{"compound": "In3GaP4", "space_group": "#6", "method": "PBE0@PBE", "computed band gap [eV]": 2.10, "expt.": "In0.75Ga0.25P (P63mc): band gap = 1.6 eV (nanostructure, 10 K, photoluminescence assigned to band-to-band emission)"}
{"compound": "PbSnO2", "space_group": "Pmma", "system": "sheet, 2 layers", "method": "HSE06@PBE", "computed band gap [eV]": 1.97}
{"compound": "Nb2Mo2Se5S", "space_group": "#6", "method": "PBE", "computed band gap [eV]": 0.00}
{"compound": "orthorhombic perovskite monostrontium ruthenate", "system": "(001) surface, film 11.1 angstroms in thickness", "method": "PBE", "computed band gap [eV]": 0.00, "expt.": "bulk SrRuO3 (Pnma): band gap = 0 eV (a metal, no gap)"}